According to G0W0 from r2SCAN, lanthanum oxytelluride [I4/mmm, no. 139] has a calculated G₀W₀ gap of 3.33 eV. At the r2SCAN (on a learned potential's structures, which DFT didn't relax again where its forces were small, with any size correction from that potential's own relaxations) level, SnTi3O8 [P2/m, no. 10] (ion: Cu, by: interstitial, directions: 1) shows a diffusion barrier of interstitial copper along the most favourable path of 0.227 eV. At the r²SCAN level, TaScN2 [P4/mmm, no. 123] shows a ΔHf of -1.67 eV/atom. According to r²SCAN, the (331) surface plane of SnCo16Si15 [Fm-3m, no. 225] has a surface energy γ of 1.09 J/m2. According to r²SCAN, KWN2 [I-42d] has a density ρ of 5.69 g/cc, a decomposition energy ΔEd (compound minus competing phases) of 70 meV/atom, a cohesion energy of 5.14 eV/atom and a total DOS at the Fermi energy of 0.44 per eV per atom. According to evGW0, lithium aluminum disulfide [I-42d, no. 122] has a calculated band-gap energy of 5.82 eV. According to r²SCAN, gadolinium copper oxide [I4/mmm, no. 139] has a G-modulus of 69 GPa and a Young's modulus E of 181 GPa. At the r²SCAN level, the (021) surface plane of Cu2PbO2 [C2/c, no. 15] shows a surface energy γ of 0.63 J/m2. At the HSE level, monoclinic BiSrO3 shows a calculated smallest direct band-gap energy Eg,dir of 2.03 eV and a calculated Eg (with SOC) of 1.06 eV. At the r²SCAN level, Fe9ZrHf2 [R-3m, no. 166] shows a ΔHf of -0.16 eV/atom. At the the study of adsorption in HSE06 (starting from r2SCAN's structures) level, the (100) surface of CaCu6Ge2 [P4/mmm] shows a HSE06 adsorption energy of COOH of -1.89 eV, a HSE06 adsorption energy of HCOO of -3.07 eV and a HSE06 adsorption energy difference (COOH minus HCOO) of 1.179 eV. At the r²SCAN level, GaTb3O6 [Cmc21, no. 36] shows an electronic contribution to the dielectric constant from r2SCAN of 3.90. According to r²SCAN, the (101) surface of CaPtAl [Pnma] (slab: large) has a r²SCAN ΔE_ads(H) of -0.438 eV, a r2SCAN Ead(CO) of -1.21 eV and a r²SCAN adsorption energy difference ΔE_H − ΔE_CO of 0.77 eV. According to r²SCAN, the (001) surface of Mg2HfIn3 [P4/mmm] has a workfunction of 4.24 eV. According to GGA-PBEsol, Hf3Rb2Te6 [C2/m, no. 12] has a net magnetic moment μ of 0.00 μB per atom. According to r²SCAN, W5Nb [Cmmm, no. 65] has a ΔHf of -0.05 eV/atom. According to r2SCAN+U, Ba7RhTi20O36 [P1] has a density ρ of 5.42 g/cc and a decomposition energy ΔEd (compound minus competing phases) of 136 meV/atom. According to r²SCAN, TaLi2O3 [Immm, no. 71] has a net magnetic moment μ of 0.00 μB per atom. At the r2SCAN with the RPA's correction level, a neutral vacancy on the B sublattice (V(B)) in Nb2B3 [Cmcm, no. 63] shows a RPA-corrected E_vac (most electronegative element) of 0.88 eV. According to HSE, manganese thiophosphate [C2/m, no. 12] has a calculated band-gap energy of 2.94 eV. Experimentally, it has a band gap of 3.0 eV. At the r²SCAN level, Ag2CdGeS4 [Pna21] shows a mean atomic volume of 23.1 Å^3/atom. According to r²SCAN, AlHf3Ge5 [Amm2, no. 38] has a mean atomic volume of 17.7 Å^3/atom. According to r²SCAN, ZnNi4Ca [Cmmm, no. 65] has an incompressibility of 127 GPa. According to r²SCAN, Zr16GeSi7 [I422] has a net magnetic moment μ of 0.00 μB per atom. At the r2SCAN+rVV10 level, Bi2MnSe4 [C2/m] shows a density ρ of 7.07 g/cc, a decomposition energy ΔEd (compound minus competing phases) of 1 meV/atom and a cohesion energy of 3.33 eV/atom. According to HSE, ScLiSiO4 [Pnma, no. 62] has a calculated band-gap energy of 6.65 eV. According to r²SCAN, Li2NaPS4 [I-42m, no. 121] has a density ρ of 2.04 g/cc, a decomposition energy ΔEd (compound minus competing phases) of -17 meV/atom and a cohesion energy of 3.52 eV/atom. According to r²SCAN, SrTe3O8 [P42/m, no. 84] has a depth of the hole polaron level of 1.34 eV, a hole self-trapping energy of 0.48 eV and a STH level depth on oxygen of 0.00 eV. At the a hydrogen-like model (on r2SCAN+rVV10's band mass) level, Al on the Zn site (Al(Zn)) in Zn4CdTe4Se [Imm2, no. 44] (remark: a hydrogen-like estimate) shows an ionization energy of the deepest defect level, measured from the nearer band edge of 0.02 eV and an EC − ED for the Al donor of 0.02 eV. At the r²SCAN level, Y2Ta3Si4 [Pnma] shows an incompressibility of 153 GPa. According to r2SCANh, ZrGa24Si5O48 [P2/m, no. 10] has a mean atomic volume of 10.6 Å^3/atom. According to r²SCAN, Ga8SnGeSb4Te2 [P-42m] has an electronic contribution to the dielectric constant from r2SCAN of 15.17.